SevenNet-0 (machine-learned potential) run on cubic perovskite BaRuO₃, +2% axial strain along [111] at fixed cross-section finished: energy relative to the unstrained structure = 3.730 meV/atom, applied uniaxial stress (σ > 0 for tension) = 4.312 GPa
HSE06@PBE run on gray Se, +2% axial strain along [112̄0] at fixed cross-section finished: calculated band gap E_g = 1.56 eV [measured: unstrained Se (hexagonal selenium, P3121): band gap 1.8 eV (quoted experimental value)]
PBE+rVV10L run on Ga3PSb2 (P3m1), at 3 GPa finished: V/N = 25.2 Å^3/atom
DFT-PBE run on RuRhCo₈ (No. 156), -2% [112̄0] uniaxial strain finished: D(E) averaged from about 0.2 eV below to about 0.2 eV above E_F = 1.030 states/eV per atom, spin polarisation in the vicinity of the Fermi level = -36.78 %, highest spin moment of any atom = 1.732 μB, energy relative to the unstrained structure = 4.885 meV/atom, applied uniaxial stress (σ > 0 for tension) = -6.639 GPa
MACE-MPA-0 (machine-learned potential) run on In₃NPAs (No. 8) (remark: without LO-TO splitting) finished: top zone-centre optical mode = 441 cm-1
DFT-PBEsol run on WZ AlAs finished: static dielectric constant = 11.5 [measured: AlAs (zincblende, F-43m): static permittivity 10.1 (300 K)]
B3LYP run on CaHgC₂O₆ (No. 148) finished: calculated E_g (direct) = 4.919 eV
DFT-PBE run on ordered In₀.₂₅Ga₀.₇₅As₀.₅Sb₀.₅ (No. 6), shear strain of +2.25% between the [001] and [010] directions (remark: doubtful) finished: D(E) averaged from about 0.2 eV below to about 0.2 eV above E_F = 0.069 states/eV per atom
MACE-MPA-0 (machine-learned potential) run on Ga₇N₃As₃P (No. 160) finished: V/N = 17.9 Å^3/atom
MACE-MPA-0 (machine-learned potential) run on Fe₂Pt₃Ni₃ (No. 47) (remark: without LO-TO splitting) finished: top zone-centre optical mode = 227 cm-1
DFT-r2SCAN run on B2 NiSi (Pm-3m) finished: compression modulus = 200 GPa [measured: NiSi (Pnma): bulk modulus 165 GPa (powder, 300 K, synchrotron X-ray diffraction in a diamond anvil cell)]
DFT-PBEsol run on ordered W₀.₅Mo₀.₅N (No. 25), +1% [100] uniaxial strain (remark: doubtful: the average over energy may be far from the value at the Fermi level itself, and can even change the other way) finished: D(E) averaged from about 0.2 eV below to about 0.2 eV above E_F = 0.514 states/eV per atom
SevenNet-0 (machine-learned potential) run on Sr₂RuTaO₆ (No. 123), biaxial ε_∥ = +0.8%, (001) plane finished: V/N = 13.3 Å^3/atom
HSE06@PBE run on ordered Sr₀.₅Ba₀.₅HfO₃ (No. 123) finished: calculated E_g (direct) = 5.715 eV
HSE06@PBE run on anti-Ruddlesden-Popper Sr4Sb2O (I4/mmm), on the lattice of Sr4Bi2O finished: calculated E_g (direct) = 1.859 eV
PBE+D3(BJ) run on ordered Sn₀.₂₅Si₀.₂₅Ge₀.₅ (No. 115), -2% [100] uniaxial strain finished: V/N = 24.6 Å^3/atom
DFT-PBE run on Ti₅CoSb₂ (No. 140), biaxial ε_∥ = +3%, (100) plane finished: V/N = 18.1 Å^3/atom
MACE-MPA-0 (machine-learned potential) run on IrPtCu₉Al (No. 44) finished: minimum optical phonon frequency ω_min at the Γ point (imaginary modes negative) = 76.05 cm-1
DFT-PBEsol run on Fe₂PdNi (No. 156), at 15 GPa finished: V/N = 10.7 Å^3/atom
DFT (LDA) run on AlSbSeTe2 (R3m) finished: V/N = 26.7 Å^3/atom
DFT-HSE06 run on Pb₃Si₃N₈ (No. 6), lattice fixed to that of Ge₃Si₃N₈ finished: calculated band gap E_g = 1.78 eV
DFT-PBEsol run on ordered Zr₀.₅Ti₀.₅C (No. 59) finished: V/N = 11.2 Å^3/atom
DFT-PBE run on ordered In₀.₇₅Ga₀.₂₅N (No. 156), biaxial ε_∥ = +1%, (0001) plane finished: cell length a = 3.528 Å, unit-cell edge length c = 11.30 Å, density ρ = 6.412 g/cm^3, average nearest-neighbor distance = 2.107 Å, d_min(N–first shell) = 1.954 Å, largest N–ligand distance in the first coordination shell = 2.207 Å
DFT-r2SCAN run on ordered Ge₀.₅Si₄.₅C (No. 8), biaxial ε_∥ = -1.5%, (010) plane finished: D(E) averaged from about 0.4 eV below to about 0.4 eV above E_F = 0.080 states/eV per atom, energy relative to the unstrained structure = 6.493 meV/atom, average of the two in-plane principal stresses (tension taken as positive) = -4.165 GPa
CHGNet 0.3.0 (machine-learned potential) run on FeSe (No. 194), +0.75% [11̄00] uniaxial strain finished: energy relative to the unstrained structure = 0.236 meV/atom, applied uniaxial stress (σ > 0 for tension) = 0.825 GPa
DFT (LDA) run on ordered Ga₀.₅Al₁.₅BN₃ (No. 156) finished: V/N = 9.0 Å^3/atom
DFT-r2SCAN run on HfVO₄ (No. 115) finished: highest spin moment of any atom = 1.071 μB
DFT-PBEsol run on ZrP2S6 (Fdd2) finished: calculated band gap E_g = 2.02 eV
DFT-PBE run on ZnSiO₃ (No. 44), biaxial ε_∥ = +2%, (010) plane finished: calculated E_g (direct) = 2.482 eV
DFT-PBEsol run on PbCdGeS₄ (No. 82), biaxial ε_∥ = +1.2%, (001) plane finished: calculated band gap E_g = 1.99 eV
DFT-PBE run on BeZnO₂ (No. 156), +1.5% biaxial strain parallel to (0001), zero out-of-plane strain finished: average nearest-neighbor distance = 1.745 Å, d_min(Be–first shell) = 1.601 Å, largest Be–ligand distance in the first coordination shell = 1.820 Å
DFT-PBEsol run on Fe₃Si (No. 225), lattice fixed to that of Fe₃Al finished: minimum optical phonon frequency ω_min at the Γ point (imaginary modes negative) = 231.8 cm-1